Compound; Space group; Case; Theory; Volume [Å³ per atom]; lab value
ZrSiSe4; P-4m2, No. 115; -; PBEsol; 22; -
InAl2Y3N6; P31m, No. 157; -; rev-vdW-DF2; 15; -
ZrSiS (zirconium silicon sulfide); P4/nmm, No. 129; +0.8% (110) biaxial strain; PET-MAD-S 1.6 (machine-learned potential); 17; unstrained ZrSiS (P4/nmm): volume 16.86 Å³/atom (diffraction)
cubic BTO; Pm-3m, No. 221; -; PBE; 13; volume 12.86 Å³/atom (diffraction)
MgFeF4; Cmmm; -0.75% uniaxial strain along [001]; rSCAN; 11; -
PdTi austenite; -; -; SevenNet-0 (machine-learned potential); 16; volume 16.08 Å³/atom (diffraction)
In6S7 (hexaindium heptasulfide); P2_1/m, No. 11; -; MACE-MPA-0 (machine-learned potential); 24; volume 22.86 Å³/atom (diffraction)
Al2Ru4NbTi; P4/mmm, No. 123; -1% (001) biaxial strain; vdW-DF; 15; -